DFT results

- Ag5SbTe4 in C2/m: r²SCAN+rVV10 V/N 25.5 Å^3/atom
- B2PRh6 in C2/m: r2SCAN meta-GGA V/N 12.7 Å^3/atom
- La2N6NpTa in P21/c: r2SCAN meta-GGA V/N 13.9 Å^3/atom
- Y5Cu3 in P4/mmm: r2SCAN meta-GGA V/N 24.2 Å^3/atom
- C8H3B2Br4MnO3 in P-1: r²SCAN+rVV10 V/N 16.5 Å^3/atom [experiment: volume 17.44 Å³/atom (173 K, diffraction)]
- ordered Mg1.5Zn0.5Ga in Ibam: r2SCAN meta-GGA V/N 19.1 Å^3/atom
- CaS4ScY2 in P2/m: r2SCAN meta-GGA V/N 20.6 Å^3/atom
- F6Tl3W in C2/m: r²SCAN+U V/N 19.2 Å^3/atom
- Cl4CsMn in C2/m: r²SCAN+U+rVV10 V/N 29.6 Å^3/atom
- C13H18N4O3S in P-1: r²SCAN+rVV10 V/N 9.1 Å^3/atom
- Al3Dy2Ge4 in Cmce: r2SCAN meta-GGA V/N 19.1 Å^3/atom
- BaBr6CdMg in P-31c: r²SCAN+rVV10 V/N 32.7 Å^3/atom
- SrCaMn2O6 in Cmmm: r²SCAN+U V/N 10.7 Å^3/atom
- AgPu4O12 in C2/m: r2SCAN meta-GGA V/N 16.6 Å^3/atom
- AuS2Ti in P63/mmc: r2SCAN meta-GGA V/N 19.1 Å^3/atom
- Na2PtTe2 in Cmc21: r²SCAN+rVV10 V/N 26.8 Å^3/atom